{"formula": "L12 Ir3Hf", "case": "under 2 GPa", "xc": "DFT-HSE06", "computed band gap [eV]": 0.00}
{"formula": "YTeF", "sg": "P4/nmm", "xc": "SevenNet-l3i5 (machine-learned potential)", "remark": "doubtful: it relaxed to a cell whose proportions differ from the given one's by over 8%", "volume per atom [Å3/atom]": 23.9}
{"formula": "Cu2AgMg", "sg": "I-4m2", "xc": "PET-OMAD-S (machine-learned potential)", "isotropic shear modulus μ (Hill approximation) [GPa]": 25.22, "polycrystalline Young's modulus (Hill) [GPa]": 69.79, "single-crystal elastic constant C11 [GPa]": 109.0, "single-crystal elastic constant C12 [GPa]": 104.9, "single-crystal elastic constant C13 [GPa]": 84.64, "single-crystal elastic constant C33 [GPa]": 133.0}
{"formula": "NiRe2O8 (nickel perrhenate)", "sg": "P-3m1", "case": "+1% isotropic strain within the (0001) plane", "xc": "LDA+U", "volume per atom [Å3/atom]": 14.7}
{"formula": "Sn4NiCo", "sg": "P4/mmm", "xc": "AM05", "DOS within ~0.2 eV of EF [states/eV per atom]": 0.392}
{"formula": "MoWTaP3", "sg": "Cm", "xc": "DFT-PBEsol", "bulk modulus B0 [GPa]": 235}
{"formula": "Pd3Na2Se4", "sg": "Fmmm", "xc": "DFT-r2SCAN", "volume per atom [Å3/atom]": 23.0}
{"formula": "AgBa2KBr6", "sg": "R3", "xc": "DFT-PBEsol", "enthalpy of formation [eV/atom]": -1.81}
{"formula": "Rh2MnTa", "sg": "P4/mmm", "xc": "DFT-HSE06", "remark": "doubtful: it relaxed to a cell whose proportions differ from the given one's by over 8%", "bulk modulus B0 [GPa]": 219}
{"formula": "Al4Ga3InAs8", "sg": "R3m", "case": "using the InGa3Al4P8 cell parameters", "xc": "DFT-r2SCAN", "remark": "without LO-TO splitting", "highest optical phonon frequency at Γ [cm^-1]": 435}
{"formula": "In3Ir2Ti3", "sg": "P-62m", "xc": "DFT-r2SCAN", "remark": "doubtful", "intrinsic resistivity at 300 K [micro-ohm cm]": 59.0}
{"formula": "Hg3Pt2Sr", "sg": "P6/mmm", "case": "shear strain of +1.12% between the [0001] and [11-20] directions", "xc": "DFT-r2SCAN", "remark": "without LO-TO splitting", "highest optical phonon frequency at Γ [cm^-1]": 168}
{"formula": "CdCuAgSiSe4", "sg": "I-4", "xc": "DFT-HSE06", "volume per atom [Å3/atom]": 24.2}
{"formula": "scheelite-type yttrium orthovanadate", "xc": "HSE03", "computed band gap [eV]": 4.05, "expt.": "YVO4 (zircon, I41/amd): band gap 3.8 eV (single crystal, optical absorption and reflectance)"}
{"formula": "WAl2O6", "sg": "P-31m", "case": "-3.6% equibiaxial strain in (0001), other strain components zero", "xc": "WC", "computed band gap [eV]": 2.78}
{"formula": "AlScN2", "sg": "P-4m2", "case": "+1% isotropic strain within the (001) plane", "xc": "DFT-r2SCAN", "strain perpendicular to the (001) plane [%]": -1.275}
{"formula": "Mg4SiGeO8", "sg": "I-4", "xc": "rigid-ion Morse (force field)", "volume per atom [Å3/atom]": 12.0}
{"formula": "Bi3AsSe6", "sg": "R3m", "xc": "MACE-MPA-0+D3(BJ) (machine-learned potential)", "enthalpy of formation [eV/atom]": -0.36}
{"formula": "LuNi", "sg": "Pm-3m", "case": "on the lattice of ScNi", "xc": "r²SCAN+rVV10", "DOS within ~0.2 eV of EF [states/eV per atom]": 0.535, "mean Fermi velocity ⟨vF⟩ [10⁵ m/s]": 7.434, "maximum site-projected spin moment [μB]": 0.000, "intraband plasma frequency ωp (isotropic average) [eV]": 7.018, "orientation-averaged ρλ product [10⁻¹⁶ Ω m²]": 7.257}
{"formula": "Ir2Ti2La", "sg": "I4/mmm", "xc": "DFT-HSE06", "computed band gap [eV]": 0.00}
{"formula": "ScRbPH", "sg": "P6_3mc", "xc": "DFT-r2SCAN", "softest optical mode frequency at q = 0 (negative if unstable) [cm^-1]": 52.73, "average high-frequency dielectric constant": 4.638, "orientationally averaged refractive index in the long-wavelength limit": 2.154, "ne − no": -0.382}
{"formula": "AlSrNaH6", "sg": "F-43m", "case": "shear strain of +3% between the [001] and [110] directions", "xc": "OFR2", "E(ε) − E(0) [meV/atom]": 0.833, "shear stress component [GPa]": 0.829}
{"formula": "CsRb5Au2C8N8", "sg": "P1", "xc": "DFT-PBEsol", "remark": "doubtful: the cell isn't fully relaxed", "enthalpy of formation [eV/atom]": -0.13}
{"formula": "Ba2Mg3Ge", "sg": "R-3m", "xc": "HISS", "computed band gap [eV]": 0.00}